Simulation summary

Task: estimate the r2SCAN+D4 result for pyrite-type CuTe2.
Answer: B_0 59 GPa

Task: estimate the r2SCAN result for ruthenium boride (RuB) in #194.
Answer: B_0 311 GPa
Measurements on RuB (P-6m2) find a bulk modulus of 261 GPa (powder).

Task: estimate the r2SCAN result for niobium selenide (Nb5Se4) in #87.
Answer: B_0 122 GPa

Q: What does r2SCAN give for L12 Pt3Ge in Pm-3m?
A: The B_0 is 229 GPa.